With MACE-MPA-0 (machine-learned potential), we obtain for ZnTe (P63mc) (-0.75% uniaxial strain along [11-20]) a volume of 30 Å³ per atom. Experimentally, unstrained ZnTe (F-43m) has a volume of 28.08 Å³/atom (diffraction).
Calculations on GaAlP2 (#160) (ordered R3m structure with 38% unlike-atom pairs) with GGA-PBE yield a formation energy of -0.5 eV per atom.
Calculations on LuLaTe6 (#38) with revTPSS yield a density of states within about 0.2 eV of the Fermi level of 0.232 states/eV per atom.
With rSCAN, we obtain for La2Rh2In (#127) a density of states within about 0.2 eV of the Fermi level of 0.559 states/eV per atom.
Calculations on Mg2Pb3Se5 (I4/mmm) (+1.6% uniaxial strain along [100]) with HSE03 yield a computed band gap of 0.9 eV.
With GGA-PBE, we obtain for Hf2TiC3 (#164) ((0001) in-plane biaxial strain of +0.75%) a density of states within about 0.2 eV of the Fermi level of 0.148 states/eV per atom, an energy relative to the unstrained cell of 2.029 meV/atom and a mean in-plane stress, positive in tension of 3.845 GPa.
Calculations on GaP (#166) with GGA-PBE yield a computed band gap of 0.9 eV. Experimentally, GaP (sphalerite, F-43m) has a band gap of 2.35 eV (298 K).
Calculations on In4SbP3 (#215) ((001) in-plane biaxial strain of +3%) with GGA-PBEsol yield an energy relative to the unstrained cell of 11.22 meV/atom and a mean in-plane stress, positive in tension of 2.140 GPa.
With HSE03, we obtain for Te11Se (#5) ((001) in-plane biaxial strain of +2%) a computed smallest direct gap of 0.179 eV.
With MACE-MPA-0+D3(BJ) (machine-learned potential), we obtain for MoSSe (#187) a lowest optical phonon at the zone centre (negative if imaginary) of 20.83 cm⁻¹.
Calculations on Li2CdGe (Fm-3m) with GGA-PBEsol (remark: without LO-TO splitting) yield a highest zone-center phonon of 333 cm⁻¹.
Calculations on CaCuSi (#189) with SevenNet-0 (machine-learned potential) (remark: without LO-TO splitting) yield a highest zone-center phonon of 311 cm⁻¹.
With GGA-PBE, we obtain for a sheet of CrOI (remark: not the ground state) an electron affinity of 4.5 eV.
Calculations on a nanosheet of PtSSe with MS2 (remark: doubtful) yield an electron affinity of 4.8 eV.
Calculations on MgZnO2 (#156) (ordered P3m1 structure with 33% unlike-atom pairs) with MACE-MPA-0 (machine-learned potential) yield a formation energy of -2.2 eV per atom.
With GW (G0W0 from PBE), we obtain for δ-HAlO2 (#31) (at 2.5 GPa) a computed band gap of 8.6 eV.
With r²SCAN, we obtain for W2C (#162) a lattice constant a of 5.235 Å, a lattice constant c of 4.748 Å, a density of 16.78 g/cm³, a mean distance to the nearest neighbour of 2.103 Å, a shortest distance from W to its first shell of neighbours of 2.099 Å and a longest distance from W to its first shell of neighbours of 2.119 Å. Experiment gives it a = 5.184, c = 4.721 Å (ε-Fe2N type, powder, quenched from 2370-2670 K, neutron diffraction). Experiment gives W2C (phase not stated) a density of 17.2 g/cm³ (298 K).
Calculations on In2Ga3PAs4 (#160) with PET-MAD-S 1.6+D3(BJ) (machine-learned potential) yield a lowest optical phonon at the zone centre (negative if imaginary) of 37.47 cm⁻¹.
With GGA-PBEsol, we obtain for Ba2FeTaO6 (#123) (at 3 GPa) a lattice constant a of 3.962 Å, a lattice constant c of 8.183 Å, a density of 7.854 g/cm³, a mean distance to the nearest neighbour of 2.122 Å, a shortest distance from Ta to its first shell of neighbours of 1.962 Å and a longest distance from Ta to its first shell of neighbours of 1.981 Å.
Calculations on Hg2PCl (#156) with GGA-PBEsol yield a density of 6.949 g/cm³, a mean distance to the nearest neighbour of 2.537 Å, a lattice constant a of 4.280 Å, a lattice constant c of 7.043 Å and a mean distance from the Hg site to its first shell of neighbours of 2.613 Å.
Calculations on Ti3NiSi8 (Pm-3m) with MACE-MPA-0 (machine-learned potential) (remark: without LO-TO splitting) yield a highest zone-center phonon of 407 cm⁻¹.
With DFT-LDA, we obtain for a sheet of MoHfS4 (on the lattice of MoReS4) a computed band gap of 0.0 eV.
Calculations on Ca3MgF8 (Cmmm) (-2% biaxial strain in the (010) plane) with PET-MAD-S 1.6+D3(BJ) (machine-learned potential) yield a volume of 12 Å³ per atom.
With GGA-PBE, we obtain for SnSi3C2Ge2 (Cm) (-0.5% biaxial strain in the (010) plane) a volume of 16 Å³ per atom.
With r²SCAN, we obtain for NaLiMg2F6 (#38) ((100) in-plane biaxial strain of -1%) a volume of 10 Å³ per atom.
Calculations on Ge2Ga2Se5 (P-3m1) with rev-vdW-DF2 yield a formation energy of -0.3 eV per atom.
With r²SCAN, we obtain for Ta5W2C7 (R-3m) (+2.25% biaxial strain in the (0001) plane) (remark: doubtful) an energy relative to the unstrained cell of 20.88 meV/atom.
With r²SCAN, we obtain for HfWO5 (#6) (remark: doubtful: the cell's symmetry or starting geometry may have kept it from a lower structure) a mean distance to the nearest neighbour of 1.898 Å.
With GGA-PBEsol, we obtain for Pb6SnSe7 (#148) a density of 8.081 g/cm³, a mean distance to the nearest neighbour of 3.017 Å, a lattice constant a of 11.38 Å, a lattice constant c of 10.52 Å and a mean distance from the Se site to its 6 nearest neighbours of 3.041 Å.
With GGA-PBE, we obtain for K2FeCoSe4 (C2) (-1.2% biaxial strain in the (001) plane) a lattice constant a of 7.205 Å, a lattice constant b of 11.62 Å, a lattice constant c of 5.565 Å, a density of 3.925 g/cm³, a mean distance to the nearest neighbour of 2.603 Å and a shortest distance from Se to its first shell of neighbours of 2.322 Å.
With GFN1-xTB (tight binding), we obtain for W3TiS3Se5 (#156) a bulk modulus of 56 GPa.
With r²SCAN, we obtain for α-NaVO3 (#15) a largest spin moment on one atom of 0.000 μB.